Compound, Space group, System, Functional, Remark, Result, observed
Ag2SiS3, "P2_1/c, no. 14", -, GW (G₀W₀@r2SCAN), -, calculated band gap 2.50 eV, -
Ge3SnSe2Te2, "P4mm, no. 99", uniaxial [110] strain of +0.8%, DFT-PBEsol, -, "energy relative to the unstrained cell 0.714 meV/atom; uniaxial stress, positive in tension 1.213 GPa", -
MoW3S8, Imm2, -1% uniaxial strain along [100], rev-vdW-DF2, doubtful, electron effective mass 0.56 m_e, -
barium strontium cadmium telluride (BaSr2CdTe4), "P2/m, no. 10", -, MACE-MPA-0 (machine-learned potential), without LO-TO splitting, highest zone-center phonon 140 cm-1, -
Fe6GaGe2, P-62m, -, MACE-MPA-0 (machine-learned potential), -, lowest optical phonon at the zone centre (negative if imaginary) 31.78 cm⁻¹, -
aluminum indium bromide (AlIn3Br12), "C2, no. 5", -, HSE06+D3, -, shortest distance from In to its first shell of neighbours 2.677 Å; longest distance from In to its first shell of neighbours 2.689 Å, -
SnSi4C, P3m1, -, r2SCAN+rVV10, -, lattice constant a 3.404 Å; lattice constant c 21.63 Å; density 3.720 g/cm³; mean distance to the nearest neighbour 2.179 Å; shortest distance from Sn to its first shell of neighbours 2.327 Å; longest distance from Sn to its first shell of neighbours 2.657 Å, -
Cu-Co compound Cu8Co, "I4/mmm, no. 139", -, DFT-r2SCAN, -, density 9.083 g/cm³; mean distance to the nearest neighbour 2.470 Å; lattice constant a 8.886 Å; lattice constant c 2.627 Å; mean distance from the Cu site to its 8 nearest neighbours 2.473 Å, -
AgInS2, R-3m, at 4 GPa, DFT-r2SCAN, -, volume 19.0 Å³/atom, AgInS2 (R-3m) at ambient pressure: volume = 19.76 Å³/atom (diffraction)
GeSb2Te4 (GST-124), "R3m, no. 160", +0.75% [1-100]/[0001] shear strain, DFT (LDA), -, calculated smallest direct gap 0.240 eV, -
NbGeC2, "P3m1, no. 156", "(0001) biaxial strain, ε = +2%", rev-vdW-DF2, -, density of states within about 0.4 eV of the Fermi level 0.327 states/eV per atom, -
BiS2, C2/m, -, HSE06+D3(BJ), -, calculated band gap 1.71 eV, "band gap = 1.1 eV (monoclinic high-pressure phase, powder, UV-Vis-NIR spectroscopy)"